Computed values

## monoclinic InY7O12 in Pm, #6
SevenNet-0 (machine-learned potential) results
remark: without LO-TO splitting
maximum zone-center phonon frequency (no LO-TO splitting): 590 1/cm

## hexagonal ZrO in P-62m, #189
hybrid DFT (HSE06) results
remark: without LO-TO splitting
maximum zone-center phonon frequency (no LO-TO splitting): 536 1/cm

## tetragonal ordered Cs0.5Na0.5MgBi in P4mm, #99
DFT (PBEsol) results
remark: without LO-TO splitting
maximum zone-center phonon frequency (no LO-TO splitting): 249 1/cm

## Sn4SSeTe2 in R3m, +3.6% biaxial strain in the (11-20) plane, other dimensions held
DFT (PBEsol) results
remark: doubtful: the cells may differ in a second way, such as a distortion that only some of them made, so their differences needn't come from the stated change; without LO-TO splitting
maximum zone-center phonon frequency (no LO-TO splitting): 188 1/cm

## trigonal Te4As3PI4 in P3m1, #156, +2.4% uniaxial strain along [1-100]
PET-OMat-S+D3(BJ) (machine-learned potential) results
remark: without LO-TO splitting
maximum zone-center phonon frequency (no LO-TO splitting): 258 1/cm

## cubic AlFe in Pm-3m, #221
DFT (PBEsol) results
remark: without LO-TO splitting
maximum zone-center phonon frequency (no LO-TO splitting): 360 1/cm

## Ti3InN2 in P63/mmc
DFT (PBEsol) results
remark: without LO-TO splitting
maximum zone-center phonon frequency (no LO-TO splitting): 577 1/cm

## Tl3H2F in Immm, at 1.5 GPa
CHGNet 0.3.0 (machine-learned potential) results
remark: without LO-TO splitting
maximum zone-center phonon frequency (no LO-TO splitting): 659 1/cm

## monoclinic SnLiCsBr4Cl2 in C2, #5, -2% biaxial strain in the (001) plane
DFT (PBEsol) results
remark: without LO-TO splitting
maximum zone-center phonon frequency (no LO-TO splitting): 300 1/cm

## trigonal ordered CdS0.8Te0.2 in P3m1, #156
MACE-MPA-0 (machine-learned potential) results
remark: without LO-TO splitting
maximum zone-center phonon frequency (no LO-TO splitting): 269 1/cm

## tetragonal Ir2CaSiGe in I4mm, #107
HISS results
remark: without LO-TO splitting
maximum zone-center phonon frequency (no LO-TO splitting): 419 1/cm

## orthorhombic IrSrO3 in Imma, #74
DFT (r2SCAN) results
remark: without LO-TO splitting
maximum zone-center phonon frequency (no LO-TO splitting): 674 1/cm

## tetragonal Al2ZnRhSr in I4mm, #107
HSEsol results
remark: without LO-TO splitting
maximum zone-center phonon frequency (no LO-TO splitting): 314 1/cm

## rhombohedral AlGa2Bi2Sb5 in R3m, #160, on the lattice of In2Ga2AlSb5
DFT (PBEsol) results
remark: without LO-TO splitting
maximum zone-center phonon frequency (no LO-TO splitting): 308 1/cm

## orthorhombic ZnSiN2 in Pna2_1, #33, -1% biaxial strain in the (001) plane
r2SCAN+D3(BJ) results
remark: without LO-TO splitting
maximum zone-center phonon frequency (no LO-TO splitting): 966 1/cm

## BaPt3Ga4 in P4/mmm
hybrid DFT (HSE06) results
remark: without LO-TO splitting
maximum zone-center phonon frequency (no LO-TO splitting): 196 1/cm

## trigonal ordered In0.25Al0.75Sb in P3m1, #156, +2% biaxial strain in the (11-20) plane
DFT (r2SCAN) results
remark: without LO-TO splitting
maximum zone-center phonon frequency (no LO-TO splitting): 312 1/cm

## rhombohedral ZnNa4As2 in R-3m, #166
DFT (PBEsol) results
remark: without LO-TO splitting
maximum zone-center phonon frequency (no LO-TO splitting): 332 1/cm

## orthorhombic B5N3PAs in Imm2, #44
SG4 results
remark: without LO-TO splitting
maximum zone-center phonon frequency (no LO-TO splitting): 1010 1/cm

## MgCu2SiSe4 in Pmn21, +1.2% uniaxial strain along [010]
DFT (r2SCAN) results
remark: without LO-TO splitting
maximum zone-center phonon frequency (no LO-TO splitting): 411 1/cm

## β-Zn2P2O7 in C2/m, #12
DFT (r2SCAN) results
remark: doubtful: two programs disagree under PBEsol; without LO-TO splitting
maximum zone-center phonon frequency (no LO-TO splitting): 1122 1/cm

## rhombohedral ordered LiCd0.5Zn0.5Sb in R3m, #160
DFT (PBEsol) results
remark: without LO-TO splitting
maximum zone-center phonon frequency (no LO-TO splitting): 301 1/cm

## CaMgTl2BrCl5 in P1, at 2 GPa
DFT (PBEsol) results
remark: without LO-TO splitting
maximum zone-center phonon frequency (no LO-TO splitting): 321 1/cm

## rhombohedral ZnCd2CaSe4 in R3m, #160, at 1 GPa
PET-MAD-S 1.6 (machine-learned potential) results
remark: without LO-TO splitting
maximum zone-center phonon frequency (no LO-TO splitting): 264 1/cm

## AgAlO2 in P63/mmc, +1.5% uniaxial strain along [1-100]
DFT (r2SCAN) results
remark: without LO-TO splitting
maximum zone-center phonon frequency (no LO-TO splitting): 801 1/cm
measured: unstrained AgAlO2 (3-layer polytype, R-3m): highest zone-centre phonon = 711 cm⁻¹ (powder, Raman)

## cubic Au3Cr in Pm-3m, #221
DFT (PBEsol) results
remark: without LO-TO splitting
maximum zone-center phonon frequency (no LO-TO splitting): 185 1/cm

## tetragonal WO3 in P4/nmm, #129, +1.5% shear strain between [001] and [110]
vdW-DF3-opt1 results
remark: without LO-TO splitting
maximum zone-center phonon frequency (no LO-TO splitting): 1038 1/cm

## Ba2AlBiO6 in Fm-3m
DFT (PBEsol) results
remark: without LO-TO splitting
maximum zone-center phonon frequency (no LO-TO splitting): 676 1/cm

## rhombohedral ordered Sc0.4In0.2Al0.4N in R-3m, #166, at 4 GPa
DFT (r2SCAN) results
remark: without LO-TO splitting
maximum zone-center phonon frequency (no LO-TO splitting): 748 1/cm

## greenockite (CdS), +1% uniaxial strain along [0001]
DFT (r2SCAN) results
remark: without LO-TO splitting
maximum zone-center phonon frequency (no LO-TO splitting): 294 1/cm
measured: CdS (F-43m): highest zone-centre phonon = 246 cm⁻¹ (film, 4.1 nm, 100 K, in situ resonant Raman)

## AlW2Mo5 in I4/mmm
DFT (r2SCAN) results
remark: without LO-TO splitting
maximum zone-center phonon frequency (no LO-TO splitting): 324 1/cm

## AuCuIn2S4 in I-4
DFT (r2SCAN) results
remark: without LO-TO splitting
maximum zone-center phonon frequency (no LO-TO splitting): 320 1/cm